Calculated properties

| compound | space group | system | experiment | method | result |
|---|---|---|---|---|---|
| PbZrO3 | P4mm | - | PbZrO3 (Pbam): density = 8.3 g/cm³ | DFT (PBE) | lattice parameter a 4.152 Å; c lattice constant 4.315 Å; crystallographic density D_x 7.734 g/cm^3; mean distance to the closest neighbouring atom 2.141 Å; shortest Pb–X distance (X any atom) 2.566 Å |
| Li16Nb2N8O | R-3 | - | a = 5.984 Å (single crystal, single-crystal diffraction) | DFT (PBE) | lattice parameter a 5.976 Å; c lattice constant 25.46 Å; crystallographic density D_x 2.688 g/cm^3; mean distance to the closest neighbouring atom 2.011 Å; minimum first-shell coordination distance d_min of O 1.967 Å; longest O–X distance (X = first-shell neighbor) 2.041 Å |
| PbCd2SeTe2 | Imm2 | - | - | DFT (r2SCAN) | lattice parameter a 4.576 Å; lattice parameter b 4.753 Å; c lattice constant 20.29 Å; crystallographic density D_x 5.765 g/cm^3; mean distance to the closest neighbouring atom 2.812 Å |
| Cr9Os5Pt | Cmm2 | - | - | DFT (PBE) | lattice parameter a 13.03 Å; lattice parameter b 13.25 Å; c lattice constant 4.571 Å |
| Fe6GaSb | P-6m2 | FM | - | DFT (PBE) | lattice parameter a 5.310 Å; c lattice constant 4.284 Å; crystallographic density D_x 8.358 g/cm^3; mean distance to the closest neighbouring atom 2.538 Å |
| NbRuO4 | Cmmm | +1% biaxial strain parallel to (010) | - | DFT (r2SCAN) | lattice parameter a 6.573 Å; lattice parameter b 6.575 Å; c lattice constant 3.157 Å; crystallographic density D_x 6.278 g/cm^3; mean distance to the closest neighbouring atom 2.013 Å; minimum first-shell coordination distance d_min of O 2.003 Å |
| TmMn2C2 | Fddd | - | - | DFT (PBE) | lattice parameter a 6.207 Å; lattice parameter b 8.279 Å; c lattice constant 8.809 Å |
| HfNiSi2 | Pmma | under an applied pressure of 6 GPa | - | DFT (PBE) | lattice parameter a 7.131 Å; lattice parameter b 3.528 Å; c lattice constant 4.649 Å; crystallographic density D_x 8.328 g/cm^3; mean distance to the closest neighbouring atom 2.431 Å; minimum first-shell coordination distance d_min of Si 2.306 Å |
| FeSi2 | P4/mmm | - | a = 2.695 Å (α), density = 4.99 g/cm³ (ferdisilicite (tetragonal)) | DFT (PBE) | lattice parameter a 2.703 Å; c lattice constant 5.138 Å; crystallographic density D_x 4.954 g/cm^3; mean distance to the closest neighbouring atom 2.349 Å; shortest Fe–X distance (X any atom) 2.369 Å |
| VMnB4 | Pmmm | -1.2% biaxial strain parallel to (100) | - | DFT (PBE) | lattice parameter a 3.013 Å; lattice parameter b 2.969 Å; c lattice constant 5.097 Å; crystallographic density D_x 5.431 g/cm^3; mean distance to the closest neighbouring atom 1.889 Å; minimum first-shell coordination distance d_min of Mn 2.246 Å |
| AlB5As6 | Amm2 | under an applied pressure of 2 GPa | - | PBE+D3(BJ) | lattice parameter a 6.653 Å; lattice parameter b 3.441 Å; c lattice constant 18.29 Å; crystallographic density D_x 4.208 g/cm^3; mean distance to the closest neighbouring atom 1.974 Å; minimum first-shell coordination distance d_min of As 1.879 Å |
| CrMoCN | P-6m2 | under an applied pressure of 8 GPa | - | DFT (PBEsol) | lattice parameter a 2.745 Å; c lattice constant 10.78 Å; crystallographic density D_x 8.209 g/cm^3; mean distance to the closest neighbouring atom 2.042 Å; minimum first-shell coordination distance d_min of C 2.015 Å; longest C–X distance (X = first-shell neighbor) 2.146 Å |
| Fe6Co | C2/m | under uniaxial strain of -0.5% in the [001] direction | - | DFT (PBE) | lattice parameter a 16.36 Å; lattice parameter b 4.025 Å; c lattice constant 2.449 Å; crystallographic density D_x 8.154 g/cm^3; mean distance to the closest neighbouring atom 2.449 Å; minimum first-shell coordination distance d_min of Co 2.449 Å |
| ZnGeTe2 | R-3m | - | - | DFT (PBEsol) | lattice parameter a 4.088 Å; c lattice constant 19.86 Å; crystallographic density D_x 6.815 g/cm^3; mean distance to the closest neighbouring atom 2.864 Å |
| WC-type NbN | P-6m2 | - | a = 2.94, c = 2.79 Å (diffraction); NbN (phase not stated): density = 8.4 g/cm³ (298 K) | DFT (PBEsol) | lattice parameter a 2.929 Å; c lattice constant 2.851 Å; crystallographic density D_x 8.380 g/cm^3; mean distance to the closest neighbouring atom 2.212 Å; minimum first-shell coordination distance d_min of N 2.212 Å; longest N–X distance (X = first-shell neighbor) 2.212 Å |
| Al6SiGe | P-6m2 | +1.5% uniaxial strain along [1-100] | - | DFT (PBE) | lattice parameter a 5.742 Å; c lattice constant 4.756 Å; crystallographic density D_x 3.247 g/cm^3; mean distance to the closest neighbouring atom 2.814 Å; minimum first-shell coordination distance d_min of Ge 2.825 Å; longest Ge–X distance (X = first-shell neighbor) 2.917 Å |
| RuNiSi4 | R-3m | under an applied pressure of 3 GPa | - | DFT (PBEsol) | lattice parameter a 3.836 Å; c lattice constant 19.30 Å; crystallographic density D_x 5.512 g/cm^3; mean distance to the closest neighbouring atom 2.337 Å; minimum first-shell coordination distance d_min of Ru 2.393 Å; longest Ru–X distance (X = first-shell neighbor) 2.433 Å |
| BaSr7Zn4S12 | Pm | - | - | DFT (PBE) | lattice parameter a 8.576 Å; lattice parameter b 4.105 Å; c lattice constant 16.68 Å; crystallographic density D_x 3.949 g/cm^3; mean distance to the closest neighbouring atom 2.581 Å; β angle of the conventional unit cell 90.06 ° |
| SnBi | Cmce | - | - | DFT (PBE) | lattice parameter a 11.32 Å; lattice parameter b 6.483 Å; c lattice constant 6.593 Å; crystallographic density D_x 8.998 g/cm^3; mean distance to the closest neighbouring atom 3.233 Å; minimum first-shell coordination distance d_min of Sn 3.129 Å |
| Mn3AlB | Pm-3m | under an applied pressure of 10 GPa | - | DFT (PBE) | lattice parameter a 3.823 Å; crystallographic density D_x 6.022 g/cm^3; mean distance to the closest neighbouring atom 2.070 Å; average nearest-neighbor distance at the 6-coordinate B site 1.911 Å |
| CdZn4S4Se | R3m | - | - | DFT (PBEsol) | lattice parameter a 3.885 Å; c lattice constant 48.01 Å; crystallographic density D_x 4.614 g/cm^3; mean distance to the closest neighbouring atom 2.350 Å |
| Hf2TiIrSi4 | Pm | -0.75% uniaxial strain along [010] | - | DFT (r2SCAN) | lattice parameter a 5.031 Å; lattice parameter b 3.754 Å; c lattice constant 6.598 Å; crystallographic density D_x 9.459 g/cm^3; mean distance to the closest neighbouring atom 2.500 Å; minimum first-shell coordination distance d_min of Ti 2.596 Å |
| CaMg3O8 | R-3 | - | - | DFT (LDA) | lattice parameter a 6.914 Å; c lattice constant 8.533 Å; crystallographic density D_x 3.398 g/cm^3; mean distance to the closest neighbouring atom 1.683 Å |
| SnTiC2 | R-3m | -1.2% biaxial strain parallel to (0001) | - | DFT (PBEsol) | lattice parameter a 3.173 Å; c lattice constant 15.64 Å; crystallographic density D_x 6.960 g/cm^3; mean distance to the closest neighbouring atom 2.224 Å; minimum first-shell coordination distance d_min of C 2.199 Å; longest C–X distance (X = first-shell neighbor) 2.300 Å |